{"formula": "BaGePt", "sg": "P2_13", "xc": "r²SCAN", "density [g/cm³]": 8.59, "energy above competing phases [meV/atom]": -177, "cohesive energy [eV/atom]": 4.89, "states at Fermi level [per eV per atom]": 0.21}
{"formula": "Tl2CO3·H2O", "sg": "P1", "xc": "HSE06", "computed band gap [eV]": 4.0}
{"formula": "Pt2Zr3", "sg": "P4_2/mnm", "xc": "r²SCAN", "net magnetic moment [μB per atom]": 0.0}
{"formula": "BiBr3O3Y2", "sg": "P4/nmm", "xc": "HSE06", "computed least direct gap [eV]": 3.45}
{"formula": "LaMnOP", "sg": "P4/nmm", "xc": "HSE06", "computed band gap [eV]": 1.8, "measured": "band gap 1.0 eV (295 K, infrared transmission)"}
{"formula": "MnNbO6Pb2", "sg": "P2_1/c", "xc": "r²SCAN+rVV10", "volume [Å³ per atom]": 13}
{"formula": "defect chalcopyrite Al2CdS4", "sg": "I-4", "xc": "a learned potential, harmonic, on a structure that the potential relaxed and DFT didn't", "lowest optical phonon at Γ (negative if imaginary) by a learned potential [cm⁻¹]": 92, "highest phonon at Γ without the LO shift by a learned potential [cm⁻¹]": 461, "lowest phonon among the waves that double the cell (negative if imaginary) by a learned potential [cm⁻¹]": 50, "most imaginary phonon (negative, or 0 if there is none) by a learned potential [cm⁻¹]": 0, "top of the phonon spectrum by a learned potential [cm⁻¹]": 520, "mean phonon frequency by a learned potential [cm⁻¹]": 263, "measured": "highest zone-centre phonon 449 cm⁻¹ (single crystal, Raman scattering)"}
{"formula": "AgGeI3", "sg": "P3m1", "xc": "r²SCAN+D4", "volume [Å³ per atom]": 36}
{"formula": "Cs2NaSe2", "sg": "I4/mmm", "xc": "GGA-PBE", "volume [Å³ per atom]": 39}
{"formula": "InNaP2Rb2", "sg": "Ibam", "xc": "r²SCAN", "formation energy [eV per atom]": -0.6}
{"formula": "CO2Zr2", "sg": "R-3m", "xc": "HSE06", "computed band gap [eV]": 1.6}
{"formula": "C2Hf4NZn", "sg": "R-3m", "xc": "r²SCAN", "formation energy [eV per atom]": -1.1}
{"formula": "MnI2·2H2O", "sg": "C2/m", "xc": "r²SCAN+rVV10", "net magnetic moment [μB per atom]": 0.0}
{"formula": "Au2Sc3W15", "sg": "P4/mmm", "xc": "GGA-PBE", "volume [Å³ per atom]": 17}
{"formula": "CsRbSe", "sg": "P4/nmm", "xc": "HSE06", "computed band gap [eV]": 2.7}
{"formula": "HeFe2F6", "sg": "Fm-3m", "xc": "HSE06", "volume [Å³ per atom]": 13}
{"formula": "antiperovskite Ca3NP", "sg": "Pnma", "xc": "r²SCAN+rVV10", "formation energy [eV per atom]": -1.3}
{"formula": "orthorhombic perovskite CaHfS3", "xc": "r²SCAN", "net magnetic moment [μB per atom]": 0.0}
{"formula": "Bi2OSe2", "sg": "P2_1/c", "xc": "HSE06", "computed least direct gap [eV]": 1.67}
{"formula": "BeGdSi", "sg": "P6_3/mmc", "xc": "r²SCAN", "net magnetic moment [μB per atom]": 2.5}
{"formula": "wurtzite ZnO", "sg": "P63mc", "xc": "HSE06", "computed band gap [eV]": 2.5, "measured": "band gap 3.2 eV (bulk)"}
{"formula": "AlBaF6Li", "sg": "F-43m", "xc": "GGA-PBE", "density [g/cm³]": 3.83, "energy above competing phases [meV/atom]": 37, "cohesive energy [eV/atom]": 5.08}
{"formula": "PrMgIn6", "sg": "Fm-3m", "xc": "r²SCAN+rVV10", "density [g/cm³]": 7.00, "energy above competing phases [meV/atom]": 53, "states at Fermi level [per eV per atom]": 0.45}
{"formula": "HKS", "sg": "R3m", "xc": "GGA-PBE", "net magnetic moment [μB per atom]": 0.0}
{"formula": "IrScSn", "sg": "P-62m", "xc": "r²SCAN", "volume [Å³ per atom]": 19}
{"formula": "NiSbSe", "sg": "P213", "xc": "r²SCAN", "volume [Å³ per atom]": 19, "measured": "volume 18.79 Å³/atom (diffraction)"}
{"formula": "BeF4Ge", "sg": "R3", "xc": "HSE06+D3", "net magnetic moment [μB per atom]": 0.0}
{"formula": "CsCl-type CdNd", "xc": "r²SCAN", "volume [Å³ per atom]": 28}
{"formula": "B2Hf4O11", "sg": "P1", "xc": "GGA-PBE", "formation energy [eV per atom]": -3.1}
{"formula": "CrGe", "sg": "Pnma", "xc": "r²SCAN", "largest atomic moment [μB]": 2.53, "magnetisation [T]": 0.00, "size of the spin polarisation at Fermi level [%]": 0.0, "lead of parallel spins over the best other order [meV per magnetic atom]": -70}
{"formula": "Al2Te5", "sg": "I4/m", "xc": "r²SCAN+rVV10", "density [g/cm³]": 5.16, "energy above competing phases [meV/atom]": -9, "cohesive energy [eV/atom]": 3.24}
{"formula": "BiTeTh2", "sg": "Fm-3m", "xc": "r²SCAN", "volume [Å³ per atom]": 30}